| Crystal | Space group | Case | Method | Remark | Calculated smallest direct gap [eV] | measured |
|---|---|---|---|---|---|---|
| GaInAs₂ | Pmn2₁, #31 | - | PBEsol0 | - | 1.205 | Ga0.5In0.5As (alloy, F-43m): band gap 0.75 eV |
| AlScN₂ | P3m1, #156 | at a pressure of 3 GPa | HSE03 | - | 4.306 | - |
| ZrRbCsCl₆ | F4̄3m, #216 | - | r2SCAN | - | 4.119 | - |
| GaIn₃P₄ | Pmm2, #25 | (001) biaxial strain, ε = +3% | HSE06@PBE | - | 1.209 | In0.75Ga0.25P (P63mc): band gap 1.6 eV (nanostructure, 10 K, photoluminescence assigned to band-to-band emission) |
| SnZrPb₂O₆ | P4/mmm, #123 | - | AM05 | - | 2.232 | - |
| Ti₂GeO₆ | C2, #5 | - | mBJ | - | 4.793 | - |
| AlGaInAs₃ | Imm2, #44 | - | r2SCAN | - | 0.988 | - |
| defect chalcopyrite Ga₂HgS₄ | I4̄, #82 | (001) biaxial strain, ε = +1% | HSE06@PBE | - | 2.654 | unstrained Ga2HgS4 (I-4): smallest direct gap 2.85 eV (single crystal, 300 K, approximate, onset of direct transitions, Schottky barrier photosensitivity spectrum) |
| anatase-type ZrO2 | I41/amd | - | PBE0 | - | 6.581 | ZrO2 (monoclinic, P21/c): smallest direct gap 5.3 eV (electron energy loss spectroscopy) |
| Bi2PbSnO6 | R-3 | - | HSEsol | - | 2.712 | - |
| Na3Cl2I | P-3m1 | +1.6% biaxial strain in the (0001) plane | MS2 | - | 3.681 | - |
| GeTe | - | sheet, under an in-plane biaxial strain of -1% | PBEsol | - | 0.622 | - |
| zinc-blende ZnS | - | under uniaxial strain of -1% in the [111] direction | GW (G0W0@PBEsol) | - | 3.302 | unstrained ZnS (zincblende, F-43m): band gap 3.54 eV (300 K, direct) |
| TiO₂ | Pca2₁, #29 | in the unit cell of HfO₂ | PBEsol | - | 2.075 | unstrained TiO2 (anatase, I41/amd): smallest direct gap 3.5 eV |
| SiGe₅ | I4̄m2, #119 | - | HSE06 | - | 1.094 | - |
| W₂SrBaO₈ | I4̄, #82 | - | PBE | - | 4.472 | - |
| Mg₄As₂O₉ | P3̄c1, #165 | (0001) biaxial strain, ε = -2.4% | r2SCAN | - | 4.029 | - |
| SnHfSi₂O₈ | I4̄m2, #119 | under biaxial strain of +3% in the (110) plane, other dimensions fixed | PBE | - | 1.969 | - |
| Ge7Si3 | R3m | - | GFN1-xTB (tight binding) | doubtful: the gap is so narrow that the bands may be crossed or inverted | 0.310 | - |
| PbLi₂GeS₄ | I4̄, #82 | - | HSE06@PBE | - | 2.527 | - |
| TaScBa₂O₆ | Pmm2, #25 | under uniaxial strain of +1.5% in the [100] direction | B3LYP | - | 3.056 | unstrained TaScBa2O6 (Fm-3m): band gap 4.66 eV (powder, diffuse reflectance) |
| SiO₂ | Cc, #9 | under uniaxial strain of -1.2% in the [010] direction | HSE06@PBE | - | 7.563 | unstrained SiO2 (P42/mnm): optical gap 8.75 eV (single crystal, 290 K, optical absorption threshold) |
| Y₂O₂Se | P3̄m1, #164 | - | LAK | - | 3.145 | - |
| LuRbSeTe | Pmm2, #25 | in the unit cell of CsLuSeTe | PBE+D3 | - | 1.441 | - |